DFT results

LDA gives rhombohedral ordered Sc<sub>0.8</sub>In<sub>0.2</sub>N (space group R-3m) a volume of 11 Å³ per atom.
MACE-MPA-0 (machine-learned potential) predicts that tetragonal WPO<sub>5</sub> (space group P4/nmm) has a shear modulus (Hill average) of 52.41 GPa, a Young's modulus (Hill average) of 135.4 GPa, a Poisson's ratio (Hill average) of 0.291, a longitudinal speed of sound in a polycrystal of 5.556 km/s, a transverse speed of sound in a polycrystal of 3.014 km/s and an elastic Debye temperature of 435.8 K.
PBEsol predicts that columbite-type SnO<sub>2</sub> has a highest zone-centre vibration of the computed cell of 713.3 cm⁻¹.
rSCAN gives cubic SrF<sub>2</sub> (space group Fm-3m) a volume of 16 Å³ per atom. Experimentally, it has a volume of 16.26 Å³/atom (diffraction).
r²SCAN gives hexagonal ZrSiC<sub>2</sub> (space group P6<sub>3</sub>mc) (-2.25% strain along [0001], no Poisson relaxation) a static permittivity of 17.
r²SCAN gives Bi2TiAlO6 (space group P4/mmm, No. 123) a density of states within about 0.2 eV of the Fermi level of 0.290 states/eV per atom.
PBEsol gives Al2InGaS6 (space group R3) (at 6 GPa) a computed band gap of 1.6 eV.
PW91 gives an ultrathin sheet of CdI<sub>2</sub> (biaxially strained in plane by +1%) an ionization potential of 6.5 eV.
PBEsol predicts that orthorhombic Si<sub>3</sub>ZrO<sub>8</sub> (space group Cmmm) has an energy of formation of -2.2 eV per atom.
PBEsol gives trigonal Nb<sub>3</sub>CN<sub>2</sub> (space group P-3m1) ((0001) plane strained biaxially by +2.4%) a density of states within about 0.2 eV of the Fermi level of 0.479 states/eV per atom, an energy relative to the unstrained cell of 16.57 meV/atom and a mean in-plane stress, positive in tension of 10.56 GPa.
HSE06@PBE gives orthorhombic SrMgH<sub>4</sub> (space group Cmc2<sub>1</sub>) a computed smallest direct gap of 4.321 eV.
PBE predicts that trigonal Pd<sub>3</sub>CoSe<sub>2</sub>Te<sub>2</sub> (space group P3m1) ((0001) plane strained biaxially by -1.2%) has a strain normal to the (0001) plane of 1.540 %.
PET-OMAD-S (machine-learned potential) gives Zr2Rh4AlBi (space group R-3m, No. 166) a shear modulus (Hill average) of 33.46 GPa, a Young's modulus (Hill average) of 93.34 GPa, an elastic constant C11 of 237.4 GPa, an elastic constant C12 of 146.6 GPa, an elastic constant C13 of 108.1 GPa and an elastic constant C33 of 168.4 GPa.
LDA gives an ultrathin sheet of GeSSe a work function of 5.8 eV.
GFN1-xTB (tight binding) gives monoclinic ordered In<sub>0.75</sub>Ga<sub>0.25</sub>N (space group Pm) ((001) plane strained biaxially by -2%) a volume of 16 Å³ per atom.
LDA gives orthorhombic Ga<sub>2</sub>AlAs<sub>2</sub>Sb (space group Imm2) (-2.25% uniaxial deformation along [100]) an energy relative to the unstrained cell of 4.252 meV/atom and a uniaxial stress, positive in tension of -2.485 GPa.
MACE-MPA-0 (machine-learned potential) predicts that trigonal HgTe (space group P3<sub>2</sub>21) (at 2 GPa) has a lowest optical phonon at the zone centre (negative if imaginary) of 26.08 cm⁻¹.
PBEsol gives SnReSe4 (space group P-6m2) (remark: doubtful: it includes the strain energy of another functional's geometry) an energy of formation of 0.0 eV per atom.
PBEsol gives NiRuAl2 (space group P4/mmm) a bulk modulus of 192 GPa.
HSE06@PBE gives an ultrathin sheet of BiAsSTe<sub>2</sub> (cell parameters taken from BiSbSTe<sub>2</sub>) (remark: doubtful) an electron affinity of 4.5 eV.
HSE06@PBE predicts that trigonal ordered SnS<sub>1.5</sub>Se<sub>0.5</sub> (space group P3m1) has a computed band gap of 1.2 eV.
optB88-vdW gives orthorhombic BAl<sub>3</sub>Sb<sub>4</sub> (space group Pmm2) (at 1.5 GPa) a density of states within about 0.2 eV of the Fermi level of 0.288 states/eV per atom.
GFN1-xTB (tight binding) gives GeSi2C2 (space group R3m) (at 1 GPa) (remark: doubtful: it relaxed to a cell whose proportions differ from the given one's by over 8%) a volume of 14 Å³ per atom.
PW91 predicts that InGaNAs (space group R3m) (-2% uniaxial strain along [0001]) has a density of states within about 0.2 eV of the Fermi level of 0.091 states/eV per atom.
PBE predicts that cubic ordered SnSe<sub>0.75</sub>S<sub>0.25</sub> (space group Pm-3m) has a volume of 27 Å³ per atom.
SCAN gives orthorhombic InBAsSb (space group Pmm2) a density of states within about 0.2 eV of the Fermi level of 0.448 states/eV per atom and a mean Fermi velocity of 6.985 10⁵ m/s.
GFN1-xTB (tight binding) gives orthorhombic ScTi<sub>3</sub>C<sub>4</sub> (space group Cmmm) ((010) plane strained biaxially by +3%) an energy relative to the unstrained cell of 22.08 meV/atom and a mean in-plane stress, positive in tension of 10.93 GPa.
PET-OMat-S+D3(BJ) (machine-learned potential) predicts that Ga2PAs (space group P3m1) (+1.6% uniaxial strain along [0001]) has a volume of 22 Å³ per atom.
LDA predicts that tetragonal KNaPdH<sub>4</sub> (space group I-4m2) has a mean electron mass of 0.62 electron masses.
PBEsol+D3 gives orthorhombic AgAlSeS (space group I2<sub>1</sub>2<sub>1</sub>2<sub>1</sub>) a computed band gap of 1.4 eV.
PW91 gives an ultrathin sheet of YCl<sub>3</sub> (cell parameters taken from InCl<sub>3</sub>) a computed smallest direct gap of 4.696 eV.
PBEsol gives cubic RbKTiCl<sub>6</sub> (space group F-43m) (+1% uniaxial deformation along [001]) a computed band gap of 2.0 eV.